Calculations on monoclinic Ta$_2$HfZnO$_8$ in No. 15 with HSE yield a net magnetization of 0.00 μB/atom.

Calculations on monoclinic SnCs$_2$Te$_4$ in No. 15 with r²SCAN+rVV10 yield a density of 4.59 g/cm^3 and an E$_{coh}$ of 2.87 eV per atom. Measurements on SnCs2Te4 (orthorhombic) find a density of 5.04 g/cm³ (single crystal, calculated from lattice parameters, X-ray).

With r²SCAN, we obtain for trigonal Nb$_6$Y$_3$C$_8$ in No. 162 a net magnetization of 0.04 μB/atom.

With r²SCAN, we obtain for tetragonal Ba$_5$Ge$_3$O(100) surface in No. 130 (remark: on (100), N next to Ba, H to Ge) a r²SCAN co-adsorption energy of adjacent NH$_3$ fragments of -1.27 eV.

With r²SCAN, we obtain for monoclinic WCa$_4$O$_7$(001) surface in No. 4 a surface energy γ of 0.97 J/m^2.

With r²SCAN+rVV10, we obtain for LiZn2InTe4 in P2221 a shear modulus of 18 GPa and a Young modulus of 46 GPa.

With r²SCAN, we obtain for monoclinic La$_7$O$_{16}$ in No. 8 a cell volume per atom of 15.5 Å³ per atom.

With r²SCAN, we obtain for tetragonal Sn$_2$HfBa$_3$O$_9$(201) surface in No. 123 (remark: may be polar) a surface energy γ of 1.41 J/m^2.

With r²SCAN, we obtain for rhombohedral ZrLaN$_2$ in No. 166 a density of 7.33 g/cm^3, an E$_{coh}$ of 6.56 eV per atom and an electronic DOS g(E$_F$) of 0.275 per eV per atom.

With HSEsol, we obtain for tetragonal Al$_3$ZnCu$_2$PS$_5$ in No. 81 a formation energy from the elements of -0.95 eV per atom.

With r²SCAN, we obtain for LuSc2P3 in P-3m1 a compression modulus of 99 GPa.

With r²SCAN, we obtain for trigonal Lu$_2$Ca$_6$O$_9$ in No. 164 a compression modulus of 127 GPa.

Calculations on rhombohedral TiAl$_6$NiO$_{12}$ in No. 148 with r²SCANh yield a cell volume per atom of 8.8 Å³ per atom.

Calculations on monoclinic Ba$_{24}$LiSb$_6$I$_{29}$ in No. 8 with HSEsol yield a calculated band gap including spin-orbit coupling of 0.43 eV, a density of 4.49 g/cm^3 and an energy above the convex hull of competing phases of 35 meV per atom.

Calculations on triclinic K$_5$Mn$_2$O$_{12}$ in No. 2 with r²SCAN yield an average surface energy of the equilibrium crystal shape of 0.25 J/m^2, a surface area fraction of the dominant form on the equilibrium crystal shape of 31 %, a flatness of the equilibrium crystal shape of 1.11, an elongation of the Wulff shape of 1.23, an equilibrium morphology sphericity of 0.88 and a 5 nm particle formation energy of -1.443 eV per atom.

With HSE, we obtain for triclinic Ta$_4$RhIn$_2$Bi$_8$TlO$_{28}$ in No. 1 a calculated E$_g$^dir of 3.24 eV and a density of 8.86 g/cm^3.

Calculations on anticotunnite dilithium oxide with r²SCAN yield a calculated E$_g$^dir of 6.58 eV.

With r²SCAN+rVV10, we obtain for orthorhombic tripotassium tetrathiovanadate (K$_3$VS$_4$) in No. 62 a formation energy from the elements of -1.39 eV per atom.

With the study of adsorption in the RPA (on RPBE's orbitals and structures), we obtain for rhombohedral Pt$_3$Re(0001) surface in No. 166 (sites: 2) an E$_{top}$ − E$_{other}$ for CO (RPA, most favorable other site) of -0.02 eV.

Calculations on MgB12 in Fm-3m with r²SCAN+rVV10 yield a net magnetization of 0.00 μB/atom.

With HSE, we obtain for trigonal ordered Rb$_{0.5}$K$_{0.5}$TaTeO$_6$ in No. 149 a calculated band-gap energy of 4.13 eV.

Calculations on monoclinic uranyl selenite (UO$_2$(SeO$_3$)) in No. 15 with r²SCAN+D4 yield a formation energy from the elements of -2.19 eV per atom. Measurements on UO2(SeO3) (P21/m) find a formation enthalpy of -1522.2 kJ/mol (298.15 K).

Calculations on tetragonal OsNb$_2$B$_2$(212) surface in No. 128 with r²SCAN yield an E$_{vac}$ − E$_F$ of 4.34 eV.

With GGA-PBEsol, we obtain for rhombohedral Ni$_2$Li$_3$ in No. 166 (remark: the magnetic order is undecided) a net magnetization of 0.07 μB/atom.

Calculations on trigonal Zn$_4$HfP$_4$ in No. 164 with r²SCAN+rVV10 yield a formation energy from the elements of -0.44 eV per atom.

Calculations on tetragonal sulfur(VI) oxide (SO$_3$) in No. 122 with r²SCAN yield a density of 2.22 g/cm^3, an energy above the convex hull of competing phases of 6 meV per atom and an E$_{coh}$ of 3.98 eV per atom. As measured, SO3 (phase not stated) has a density of 2.29 g/cm³ (298 K) and a cohesive energy of 1480.8 kJ/mol, or 3.8369 eV per atom (298 K).

Calculations on triclinic Mo$_2$V$_2$O$_{11}$ in No. 2 with r²SCAN yield a formation energy from the elements of -2.24 eV per atom.

With r²SCAN+rVV10, we obtain for scheelite-type BaWO4 in I41/a a net magnetization of 0.00 μB/atom.

Calculations on Mg2TiO3 in P-6m2 with a learned potential, on a structure that the potential relaxed and DFT didn't yield a volume of the MLFF-optimized structure without DFT optimization of 9.27 Å³ per atom, an E$_f$ (MLIP energy and geometry, not DFT-relaxed) of -2.915 eV per atom and an energy relative to competing phases from a machine-learning potential, on a geometry optimized with the potential but not with DFT of 87 meV per atom.

With a learned potential, on a structure that the potential relaxed and DFT didn't, we obtain for monoclinic lanthanum orthoborate (LaBO$_3$) in No. 15 a volume of the MLFF-optimized structure without DFT optimization of 12.45 Å³ per atom, an E$_f$ (MLIP energy and geometry, not DFT-relaxed) of -3.436 eV per atom and an energy relative to competing phases from a machine-learning potential, on a geometry optimized with the potential but not with DFT of 22 meV per atom. When LaBO3 (Pnma) is measured, the volume is 12.52 Å³/atom (diffraction).

Calculations on orthorhombic dicesium telluride (Cs$_2$Te) in No. 62 with r²SCAN yield a r2SCAN electronic dielectric constant of 4.09.

With r²SCAN+rVV10, we obtain for tetragonal Al$_3$BaLiN$_4$ in No. 84 a formation energy from the elements of -1.34 eV per atom.